Computed values

LaMnSi2 (Cmcm, no. 63)
functional: PBEsol
magnetization M: 0.46 μB/atom
measured: saturation moment per atom 0.45 μB (powder, 4.2 K, magnetisation extrapolated to infinite field)